Simulation summary

Formula & Space group & System & Method & Remark & E$_{f}$ [eV per atom] & observed \\
\hline
Pt$_{2}$STe & R3m & - & DFT (LDA) & doubtful: it includes the strain energy of another functional's geometry & -0.35 & - \\
SnPtSe4 & P2/m & sheet, 1 layer & rVV10 & - & -0.23 & - \\
NbSe$_{2}$ (niobium diselenide) & R-3m & - & DFT (LDA) & - & -0.84 & - \\
Al$_{3}$InP$_{3}$As & Amm2 & - & PBE+D3 & doubtful: it includes the strain energy of another functional's geometry & -0.48 & - \\
HfSnO$_{4}$ & I4$_{1}$/a & - & DFT-r2SCAN & - & -2.75 & - \\
LaYAl$_{6}$ & P-6m2 & - & DFT-PBEsol & - & -0.44 & - \\
BeHg$_{3}$Zn$_{2}$S$_{6}$ & Cm & - & DFT-PBEsol & - & -0.46 & - \\
Al$_{2}$SeS & P-3m1 & two-dimensional structure, layer count 1 & DFT-r2SCAN & doubtful: it includes the strain energy of another functional's geometry & -0.92 & - \\
Hf2GeSi3N8 & Pm & - & vdW-DF & doubtful: it includes the strain energy of another functional's geometry & -0.99 & - \\
BaSrZr$_{2}$O$_{6}$ & Pmn2$_{1}$ & - & DFT-PBE & - & -3.31 & - \\
beta-copper(I) chloride & - & - & PET-OMAD-S (machine-learned potential) & - & -0.41 & CuCl (F-43m): formation enthalpy -32.5 kcal/mol (298 K) \\
Sr$_{6}$AlGaN$_{6}$ & P-6 & - & PET-OMat-S (machine-learned potential) & - & -0.77 & - \\
In$_{2}$GaTe$_{3}$ & Immm & - & PW91 & doubtful: it includes the strain energy of another functional's geometry & -0.27 & - \\
ZrSnSSe$_{3}$ & - & two-dimensional structure & DFT (LDA) & - & -0.78 & - \\
Hf2SSe2Te & P3m1 & - & DFT (LDA) & doubtful: it includes the strain energy of another functional's geometry & -1.27 & - \\
InGaAl2As2Sb2 & Fmm2 & - & r2SCAN+D3(BJ) & doubtful: it includes the strain energy of another functional's geometry & -0.33 & - \\
SiGe & R3m & - & DFT-PBE & - & 0.02 & - \\
Sc$_{2}$Ga$_{3}$AlN$_{6}$ & P3m1 & - & PET-MAD-S 1.6 (machine-learned potential) & - & -1.07 & - \\
Y$_{3}$Ag$_{2}$ & P4/mbm & - & MACE-MPA-0 (machine-learned potential) & - & -0.24 & - \\
In$_{5}$AsSb$_{4}$ & R3m & - & AM05 & - & -0.12 & - \\
SnPtS$_{2}$Se$_{2}$ & Pm & - & MACE-MPA-0+D3(BJ) (machine-learned potential) & - & -0.43 & - \\
CrPt$_{3}$Se$_{8}$ & P2/m & - & PET-OMat-S (machine-learned potential) & doubtful: it includes the strain energy of another functional's geometry & -0.39 & - \\
Nb$_{3}$CoNi$_{7}$ & Cm & - & DFT-PBE & - & -0.27 & - \\
GaSb & I-4m2 & - & DFT (LDA) & doubtful: it includes the strain energy of another functional's geometry & 0.02 & GaSb (F-43m): formation enthalpy -41.9 kJ/mol \\